- HfO2 [Pca21, no. 29]: DFT-PBE theoretical band gap 4.35 eV; vs measured: HfO2 (phase not stated): band gap 5.8 eV
- B2 CdAg: LDA (VWN) (remark: doubtful) mean Fermi velocity 14.64 10⁵ m/s
- FeO [Fm-3m, no. 225]: DFT-PBE volume 10.0 Å³ per atom; vs measured: volume 10.12 Å³/atom (298 K, diffraction)
- Cu: DFT-PBE density of states within about 0.2 eV of the Fermi level 0.306 states/eV per atom, mean Fermi velocity 10.79 10⁵ m/s